## Cr2SiO4 in Fddd
PBE+D3 results
remark: D3 may have made this false
unit cell dimension a: 5.719 Å
b-axis lattice constant: 9.542 Å
lattice parameter c: 11.043 Å
measured: a = 5.7, b = 9.585, c = 11.165 Å (diffraction, on the paper's own axes)

## monoclinic Pb5S2I6 in #12
HSE06+D3 results
cell volume per atom: 34.0 Å³ per atom
measured: volume 35.26 Å³/atom (diffraction)

## orthorhombic CdDyCsSe3 in #63
RPBE results
enthalpy of formation: -1.33 eV per atom

## hexagonal Co3LuB2 in #191
PBE0 results
enthalpy of formation: -0.29 eV per atom

## orthorhombic CdEuGeSe4 in #40
RPBE results
μ_spin(Eu): 6.86 μ_B

## orthorhombic Be4Si2O9H2 in #36
r2SCAN+rVV10 results
compression modulus: 75 GPa
measured: bulk modulus 70 GPa (bertrandite, single crystal, isothermal, static compression)

## orthorhombic Mo2BC in #63
B3LYP results
enthalpy of formation: -0.16 eV per atom

## rock-salt SrTe in Fm-3m
PET-OMat, Reuss's bound at 300 K, on a structure that the potential relaxed and DFT didn't results
compression modulus: 31 GPa
measured: bulk modulus 40 GPa

## sursassite (Mn2Al3Si3O14H3)
AM05 results
compression modulus: 132 GPa

## CaZn2N2 in P-3m1
BLYP results
enthalpy of formation: -0.36 eV per atom

## marcasite-type FeSe2
PBE0 results
Debye temp.: 478 K
measured: Debye temperature 366 K (calorimetric, low-temperature limit)

## IrAs3 in Im-3
GGA-PBE results
unit cell dimension a: 8.584 Å
measured: a = 8.467 Å

## cubic V2CuS4 in #227
optB88-vdW results
μ_spin(Cu): 0.00 μ_B
μ_spin(V): 1.16 μ_B

## rock-salt CaS in Fm-3m, on the r2SCAN structure
RPA results
cohesive energy: 4.60 eV per atom
measured: cohesive energy 4.85 eV per atom (rock-salt)

## zabuyelite (Li2CO3)
GGA-PBEsol results
cell volume per atom: 9.7 Å³ per atom
measured: volume 9.74 Å³/atom (diffraction)

## Ti3AlC2 in P63/mmc
PBE0 results
remark: the same as without the splitting, since it is a metal in PBE0
highest Γ-point phonon frequency including LO-TO splitting: 696 1/cm

## zircon VLuO4
revPBE+D3 results
remark: the highest of several in any direction
ωLO(q → 0): 943 1/cm

## YbCl2 in Pbca
PET-OMat (a learned potential that was trained on PBE), at its own relaxed structure and not DFT's results
cell volume per atom: 22.6 Å³ per atom
measured: volume 25.61 Å³/atom (diffraction)

## long-period superstructure ε-SnCu3
GGA-PBEsol results
enthalpy of formation: -0.02 eV per atom
measured: SnCu3 (phase not stated): formation enthalpy -30.1 kJ/mol

## rocksalt YbTe
r2SCANh results
remark: without LO-TO splitting
highest optical phonon frequency at Γ: 109 1/cm
measured: zone-centre TO phonon 98 cm⁻¹ (IR)

## AlN
revPBE+D3 results
effective isotropic shear modulus μ: 120 GPa
polycrystalline elastic modulus E: 301 GPa
isotropic transverse contraction ratio: 0.253
elastic constant C11: 383 GPa
elastic constant C12: 140 GPa
elastic constant C13: 108 GPa
measured: shear modulus 131 GPa (ceramic, average over several tests, plate impact tests), Young's modulus 320 GPa (295 K, ultrasonic pulse-echo overlap), Poisson's ratio 0.237 (isotropic average of measured elastic constants), C11 410.5 GPa (single crystal, 300 K), C12 149 GPa (wurtzite, 298 K), C13 98.9 GPa (single crystal, 300 K)

## zircon-type VCeO4
r2SCAN+D4 results
enthalpy of formation: -3.29 eV per atom

## cubic PrH2
BEEF-vdW results
cell volume per atom: 14.4 Å³ per atom
measured: volume 13.80 Å³/atom (diffraction)

## tetragonal zircon VBiO4
SCAN results
elastic constant C33: 287 GPa
elastic constant C44: 36.9 GPa
elastic constant C66: 8.7 GPa

## Ba3V2O8 in R-3m
MS2 results
unit cell dimension a: 5.780 Å
lattice parameter c: 21.307 Å
measured: a = 5.781, c = 21.289 Å (powder X-ray diffraction)

## orthorhombic HgGdCsSe3 in #63
revPBE+D3 results
μ_spin(Gd): 6.88 μ_B

## phenacite (Be2SiO4)
optB86b-vdW results
elastic constant C33: 380 GPa
elastic constant C44: 83.7 GPa
elastic constant C66: 87.5 GPa
measured: C33 391 GPa (phenacite, single crystal, 298 K), C44 91.4 GPa (phenacite, single crystal, 298 K)

## rock-salt RbI in Fm-3m
optB88-vdW results
P-wave velocity: 2.37 km/s
shear wave velocity: 1.26 km/s
Debye temp.: 105 K
measured: longitudinal speed of sound 2.245 km/s (298 K), transverse speed of sound 1.2 km/s (at 298 K), Debye temperature 115 K (calorimetric, fit at T near theta/2)

## orthorhombic InYBa2Te5 in #36
vdW-DF3-opt2 results
unit cell dimension a: 4.542 Å
b-axis lattice constant: 20.105 Å
lattice parameter c: 14.069 Å
measured: a = 4.514, b = 20.087, c = 14.093 Å (153 K, diffraction, on the paper's own axes)

## Pt
r2SCAN+D4 results
compression modulus: 281 GPa
measured: bulk modulus 278.3 GPa (fcc)

## hexagonal WB4 in #194
r2SCAN+D3 results
compression modulus: 311 GPa
measured: WB4 (hexagonal hP10, P63/mmc): bulk modulus 262.5 GPa (single crystal, 295 K, single-crystal X-ray diffraction under pressure to 54 GPa)

## C14 Os2Y
vdW-DF3-opt2 results
enthalpy of formation: -0.32 eV per atom
measured: formation enthalpy -74.4 kJ/mol (powder, direct synthesis calorimetry at 1473 K)